First-principles data

* YZnAsO (space group P4/nmm): DFT (PBE) lattice parameter a 3.965 Å, unit-cell edge length c 8.938 Å, calculated density 5.795 g/cm3, average nearest-neighbor distance ⟨d$_{NN}$⟩ 2.415 Å, minimum distance between any two atoms 2.258 Å [lab value: a = 3.943, c = 8.843 Å (powder)]
* CsKSnCl6 (space group F-43m): PBE0@PBE theoretical min. direct gap 4.628 eV
* (0001)-oriented hexagonal lanthanum trichloride surface (space group No. 176), 4.4 Å thick film: HSE06 hybrid DFT theoretical min. direct gap 6.543 eV [lab value: bulk LaCl3 (P63/m): band gap = 7.0 eV]
* ordered Cd$_{0.5}$Zn$_{0.5}$O (space group No. 156), V$_{Cd}^{0}$ (site 2 of 3), 36-atom cell, chemical potentials of the pure elements: DFT (PBEsol) ΔE$_f$ 4.6 eV
* In4BiP3 (space group I4mm): DFT (PBE) mean atomic volume 26 Å3/atom
* Ga$_2$NP (space group No. 12): DFT-LDA theoretical bandgap energy 0.0 eV
* FeNi, (101) thin film, roughly 10 Å in thickness, a {111} face of the cubic parent, outermost iron substituted with ruthenium: DFT (PBE) workfunction 5.2 eV
* ScZrGa2Ge2 (space group Amm2), neutral Sc-on-Ge antisite (next to 4 Ga, 2 Ge, 4 Sc and 2 Zr), 36-atom cell: r2SCAN meta-GGA average outward displacement of the defect's nearest neighbors -0.002 Å, maximum host-atom displacement 0.203 Å
* Si2GeN4 (space group P21/m), (010) surface, 5.9 Å film: PBE+D3(BJ) valence band maximum below the vacuum level 6.2 eV
* SnCrTe3, sheet: PW91 total magnetic moment per atom 0.6 μB per atom
* HfS$_2$TaTe$_2$ (space group No. 10): rev-vdW-DF2 mean atomic volume 24 Å3/atom
* (100)-oriented rutile-type iridium(IV) oxide surface, 4.5 Å thick film: r2SCAN+rVV10 workfunction 6.1 eV
* phenacite-type trigermanium tetranitride, O$_{N}$ (site 2 of 2), substitution level 1/16: DFT (PBE) ΔE$_{sub}$ -0.8 eV
* (001)-oriented epsilon-iron monosilicide surface (space group No. 198), 8.8 Å thick film: DFT (PBEsol) (remark: doubtful) workfunction 4.7 eV
* (110)-oriented cubic zinc monosulfide surface, 3.8 Å thick film: DFT (PBEsol) average nearest-neighbor distance ⟨d$_{NN}$⟩ 2.239 Å, geometric slab thickness excluding atomic radii 2.208 Å, minimum distance between any two atoms 2.239 Å
* (010)-oriented ordered WGe$_{0.5}$Si$_{1.5}$ surface (space group No. 38), 9.2 Å thick film: PBE+rVV10L workfunction 4.5 eV
* FeCoNi (space group Imm2), (010) surface, 8.7 Å film: DFT-LDA surface energy per unit area 3.1 J/m2
* BiC$_2$V (space group No. 156), 2D sheet, 1L: PBE+D3(BJ) ΔH$_f$ 0.9 eV per atom
* LaB6 (space group Pm-3m): PBE+D4 DOS within ~0.4 eV of E$_F$ 0.130 states/eV per atom
* (010)-oriented ordered Ga$_{0.25}$Al$_{0.75}$N surface (space group No. 8), 7.8 Å thick film: DFT (PBE) valence band maximum below the vacuum level 5.7 eV
* Ge$_4$Mo$_2$Si$_2$W (space group No. 12): SevenNet-l3i5 (machine-learned potential) mean atomic volume 15 Å3/atom
* NbO$_8$TaY$_2$ (space group No. 3), V$_{O}^{0}$ (site 3 of 4), 24-atom cell, chemical potentials of the pure elements: SevenNet-l3i5 (machine-learned potential) ΔE$_f$ 6.5 eV
* O$_4$RuV (space group No. 65): DFT (PBE) (remark: doubtful: it includes the strain energy of another functional's geometry) ΔH$_f$ -1.6 eV per atom
* GeO$_8$Sn$_2$Ti (space group No. 2): DFT (PBEsol) ΔE$_{mix}$ vs. C2/m Sn$_3$GeO$_8$ and C2/m Ti$_3$GeO$_8$ 12.21 meV/atom